Calculated properties

Calculations on a 2D slab of BiSbSe$_{2}$Te with DFT-LDA yield a formation energy of -0.14 eV per atom.
With DFT-LDA, we obtain for Heusler Co$_{2}$FeGe (Fm-3m) (remark: doubtful: it includes the strain energy of another functional's geometry) a formation energy of -0.13 eV per atom. Measurements on it find a formation enthalpy of -46 kJ/mol, or -0.12 eV per atom (give or take 0.022, at 298 K, by direct synthesis calorimetry).
With rev-vdW-DF2, we obtain for Nb$_{2}$S$_{2}$TeSe (R3m) (m/n superlattice, m = 2, n = 2) a formation energy of -0.95 eV per atom.
With GGA-PBE, we obtain for TaNbW$_{2}$Mo$_{2}$ (Amm2) (m/n superlattice, m = 1, n = 1) (remark: doubtful: it includes the strain energy of another functional's geometry) a formation energy of -0.04 eV per atom.
With GGA-PBEsol, we obtain for TaVNb$_{2}$C$_{2}$N$_{2}$ (Pm) (m/n superlattice, m = 1, n = 1) a formation energy of -0.78 eV per atom.
Calculations on Fe2Pt4CuNi (P4/mmm) (1 + 1 superlattice) with GGA-PBE (remark: not the ground state) yield a formation energy of -0.19 eV per atom.
With PBE+D3(BJ), we obtain for SbSI (antimony sulfoiodide) (Pnma) a formation energy of -0.54 eV per atom. As measured, SbSI (phase not stated) has a formation enthalpy of -25.4 kcal/mol (vapour pressure measurement).
With vdW-DF-cx, we obtain for ZrTaSi$_{2}$ (Pmn2$_{1}$) a formation energy of -0.71 eV per atom.
Calculations on PdPb4 (Ccce) with GGA-PBEsol yield a formation energy of -0.13 eV per atom.
Calculations on Au2Bi2PNCl2 (R3m) (1 + 1 superlattice) with rVV10 yield a formation energy of 0.16 eV per atom.
With DFT-LDA, we obtain for a 2D slab of GeSb$_{2}$Se$_{4}$ (remark: doubtful: it includes the strain energy of another functional's geometry) a formation energy of -0.17 eV per atom.
With LAK, we obtain for AlCNi$_{3}$ (Pm-3m) (remark: doubtful: it includes the strain energy of another functional's geometry) a formation energy of -0.08 eV per atom.
Calculations on MnPtPdNi (Pmmm) with GGA-PBE (remark: doubtful: it includes the strain energy of another functional's geometry) yield a formation energy of -0.20 eV per atom.
Calculations on ScVGe$_{2}$ (Pmn2$_{1}$) with PET-OMAD-S (machine-learned potential) yield a formation energy of -0.52 eV per atom.
Calculations on a sheet of SnZnTe2 with r2SCAN+D3(BJ) yield a formation energy of -0.21 eV per atom.
Calculations on SnGe$_{3}$Se$_{4}$ (Pm) with PET-OMat-S (machine-learned potential) yield a formation energy of -0.27 eV per atom.